Computed values

hexagonal NbMoSe4 (P-6m2), tantalum incorporated on the molybdenum sublattice, sublattice concentration 1/4 by PBE+D3(BJ) => density of states within about 0.4 eV of the Fermi level 0.508 states/eV per atom
monoclinic Ga2Te3 (Cc) by PET-OMAD-S (machine-learned potential) => shear modulus (Hill average) 19.36 GPa, Young's modulus (Hill average) 46.80 GPa, Poisson's ratio (Hill average) 0.209, longitudinal speed of sound in a polycrystal 3.042 km/s, transverse speed of sound in a polycrystal 1.845 km/s, elastic Debye temperature 194.3 K [measured: Ga2Te3 (zinc-blende, F-43m): Debye temperature = 245 K (polycrystal, from elastic constants, sound velocities)]
hexagonal PbS (P63mc), (11-20)-oriented surface, 4.1 Å thick by r2SCAN => electron affinity 2.91 eV [measured: PbS (Fm-3m): electron affinity = 4.6 eV (300 K)]
Ga3PAs2 (Imm2), (010) surface, 17.8 Å film by HSE06@PBE => theoretical band gap 1.51 eV
monoclinic SnPt2Se6 (C2/m) by PBE+D3(BJ) => volume 22.8 Å³ per atom
Ge2N2O (Cmc21) by MACE-MPA-0 (machine-learned potential) => energy of formation -0.64 eV per atom
alpha-PtO2 (P-3m1) by r2SCAN+rVV10 => theoretical band gap 1.53 eV [measured: PtO2 (P-3m1): band gap = 1.8 eV (nanostructure, quoted from Jin et al.)]
orthorhombic Al2In2PAs2Sb (Cmmm) by r2SCAN+SOC => density of states within about 0.4 eV of the Fermi level 0.388 states/eV per atom